Computed values

formula & space group & case & experimental value & method & remark & volume [Å³ per atom] \\
\hline
Hg$_{2}$Zn$_{2}$STe$_{3}$ & Pmmm & - & - & PBEsol & - & 23.6 \\
Rh4Ni2In2BC & I4/mmm & - & - & r2SCAN & - & 13.0 \\
ScCuNiGe$_{2}$ & I$\bar{4}$m2 & - & - & MACE-MPA-0 (machine-learned potential) & - & 15.5 \\
Cu$_{3}$AgPb$_{2}$Te$_{6}$ & P1 & [001] axis strained uniaxially by +1.5% & - & r2SCAN & - & 31.1 \\
Sn$_{2}$Te$_{2}$Se & Cmc2$_{1}$ & [100] axis strained uniaxially by -0.75% & - & PET-MAD-S 1.6 (machine-learned potential) & - & 30.7 \\
TaWN & P4/nmm & - & - & PBEsol & - & 12.3 \\
C$_{6}$H$_{8}$B$_{2}$O$_{4}$ & P$\bar{1}$ & (010) biaxial strain, ε = -1.2% & unstrained C6H8B2O4 (P-1): volume = 9.30 Å³/atom (293 K, diffraction) & rVV10 & - & 8.8 \\
LaNb$_{2}$Si$_{2}$C & P4/mmm & - & - & vdW-DF2 & - & 18.8 \\
Ga3N2P & Cmc21 & - & - & HSE06 & - & 13.9 \\
Ti$_{2}$VSi$_{2}$ & P4/mbm & - & - & SCAN+rVV10 & - & 14.4 \\
C$_{3}$H$_{6}$NSb & C2/c & under 1 GPa & C3H6NSb (C2/c) at ambient pressure: volume = 12.48 Å³/atom (173 K, diffraction) & MACE-MPA-0+D3(BJ) (machine-learned potential) & doubtful: it relaxed to a cell whose proportions differ from the given one's by over 8% & 11.6 \\
Co2AgCuAl6 & P3m1 & at 6 GPa & - & PBEsol & - & 14.0 \\
Nb$_{2}$WSi$_{3}$C$_{6}$ & P3m1 & - & - & PET-OMat-S (machine-learned potential) & - & 12.2 \\
Pb2SnZr3O9 & Cmmm & - & - & PBEsol & - & 14.2 \\
Nb4SO7 & R3 & - & - & PBEsol & - & 11.1 \\
Ba$_{4}$PtP & P2/m & - & - & SG4 & - & 45.8 \\
Mg6Pt8ZnCd & Cmmm & - & - & PBEsol & - & 15.3 \\
calcium ferrite-type CaAl$_{2}$O$_{4}$ & - & under 4 GPa & CaAl2O4 (P21/c) at ambient pressure: volume = 12.73 Å³/atom (diffraction) & rigid-ion Morse (force field) & - & 9.2 \\
CoNiAgCu & Pmm2 & - & - & EAM (force field) & - & 13.1 \\
TiNbNi2Zn2 & P-3m1 & - & - & PET-OMat-S (machine-learned potential) & - & 13.8 \\
NbSeS & P$\bar{3}$m1 & P$\bar{3}$m1 ordering, 38% unlike pairs & - & r2SCAN+D3(BJ) & - & 20.6 \\
RbTe & Pbam & [100] axis strained uniaxially by +2.4% & - & LDA & - & 36.4 \\
Y$_{4}$SnN$_{5}$ & I4/m & - & - & PBEsol & - & 14.3 \\
CrAu$_{2}$ & Pnma & - & - & PET-OMat-S (machine-learned potential) & - & 17.2 \\